Formula, Symmetry, System, Theory, Remark, Top optical phonon [cm-1], lab value
La2O2Te, P-3m1, -, r²SCAN, without LO-TO splitting, 387, -
Sn3O4, P2_1/c, under uniaxial strain of +1% in the [001] direction, rVV10, without LO-TO splitting, 651, "Sn3O4 (monoclinic, P21/c): highest zone-centre phonon = 700 cm⁻¹ (film, 295 K, Raman)"
Ag3Zr2, P4/nmm, ε_biax = +1% in the (100) plane, PET-MAD-S 1.6 (machine-learned potential), without LO-TO splitting, 200, -
SiGe4C, P3m1, under uniaxial strain of +2.25% in the [1-100] direction, GGA-PBEsol, without LO-TO splitting, 632, -
Al2Co3W, P4/mmm, ε_biax = +1.5% in the (001) plane, HSE, without LO-TO splitting, 423, -
Pb3SnSTeSe2, Pmm2, -, PET-OMat-S (machine-learned potential), without LO-TO splitting, 174, -
Rh3PtSr2, R-3m, -, MACE-MPA-0 (machine-learned potential), without LO-TO splitting, 205, -
CuW4, I4/m, -, PET-OMAD-S (machine-learned potential), without LO-TO splitting, 193, -
IrVHf2O8, Cmm2, -, GGA-PBEsol, without LO-TO splitting, 795, -
CsH2SI, Pmma, -, PET-OMat-S (machine-learned potential), doubtful: it relaxed to a cell whose proportions differ from the given one's by over 8%; without LO-TO splitting, 2440, -
GaPbIO6, P312, +1% biaxial strain in the (0001) plane, GGA-PBEsol, without LO-TO splitting, 658, -
WMgS4, P2/c, -, GGA-PBEsol, without LO-TO splitting, 448, -
TlCs4Cl5, I4, -, SevenNet-l3i5+D3(BJ) (machine-learned potential), without LO-TO splitting, 130, -
MgCa2PAs, Cmc2_1, -, r²SCAN, without LO-TO splitting, 351, -
YSH, P6_3/mmc, using the CeSH cell parameters, r²SCAN, without LO-TO splitting, 954, -
WO2Cl2, Pmc2_1, ε_biax = -2% in the (100) plane, r²SCAN+rVV10, without LO-TO splitting, 1039, -
Al3AuAg2Zr3, P-62m, -, PET-MAD-S 1.6 (machine-learned potential), without LO-TO splitting, 265, -
Al2GaAsSb2, P3m1, -, PET-OMat-S (machine-learned potential), without LO-TO splitting, 349, -
Ni3CoLa4Ca2, Cm, ε_biax = -2% in the (001) plane, GGA-PBEsol, without LO-TO splitting, 180, -
ordered GeS0.75Te0.25, R3m, -, r²SCAN, without LO-TO splitting, 326, -
Al3InN3Sb, P3m1, -, r²SCAN+rVV10, without LO-TO splitting, 768, -
GaAl2N3, Imm2, -, GGA-PBEsol, without LO-TO splitting, 712, -
C38-type MnGeAl, -, -, MACE-MPA-0 (machine-learned potential), without LO-TO splitting, 225, -
Ga2Sb2S3Te3, R-3m, -, r²SCAN+D3(BJ), without LO-TO splitting, 272, -
GaNiTi, P-62m, -, MACE-MPA-0 (machine-learned potential), without LO-TO splitting, 242, -
Zn5CuPd2, I4/mmm, -, MACE-MPA-0 (machine-learned potential), without LO-TO splitting, 204, -
δ-GaSe, P63mc, -, r²SCAN+D3(BJ), without LO-TO splitting, 311, "GaSe (ε, P-6m2): highest zone-centre phonon = 308 cm⁻¹ (298 K, A1' mode, Raman)"
ZrSnPtS6, P3m1, -, r²SCAN+D3(BJ), without LO-TO splitting, 368, -
HP1-SiS2, -, under uniaxial strain of +2.4% in the [010] direction, r²SCAN+D3(BJ), without LO-TO splitting, 604, "unstrained SiS2 (bulk chain structure of edge-sharing tetrahedra, Ibam): highest zone-centre phonon = 630 cm⁻¹ (Raman)"
SnZn2La3, P4/mmm, -, SevenNet-l3i5 (machine-learned potential), without LO-TO splitting, 114, -
VGaRu2, P4/mmm, -, GGA-PBEsol, without LO-TO splitting, 275, -
ordered CdS0.25Te0.75, P3m1, -, PET-OMat-S (machine-learned potential), without LO-TO splitting, 251, -